Calculated properties

When BeAg2GeTe4 (Fmm2) is calculated with HSE, the theoretical energy band gap is 0.00 eV. When Zr5In3(110) surface (Fmmm) (5.1 Å film) is calculated with HSE, the theoretical energy band gap is 0.00 eV. We ran r²SCAN on the (001) surface of GaTaO4 (C2/m) (19.1 Å film) and found that its theoretical energy band gap is 4.15 eV. When bulk GaTaO4 (P2/c) is measured, the band gap is 4.61 eV (powder, diffuse reflectance). We ran HSE on a slab model of the (010) surface of copper indium disulfide (CuInS2) (about 8 Å thick (on the ordered crystal's own axes), with O for the outermost S) and found that its theoretical energy band gap is 1.48 eV. We ran HSE on RbLiSe(100) surface (P4/nmm) (20.5 Å film) and found that its theoretical energy band gap is 3.01 eV. When Ga2AlAsSe3(010) surface (Cm) (9.7 Å film) is calculated with HSE12 (remark: doubtful: the cell's symmetry or starting geometry may have kept it from a lower structure), the theoretical energy band gap is 2.22 eV. When LaRu2AlInB (P4mm) is calculated with r²SCAN, the theoretical energy band gap is 0.00 eV. We ran HISS on the (101) surface of Ru2CoAl3 (P4/mmm) (11.1 Å film) and found that its theoretical energy band gap is 0.00 eV.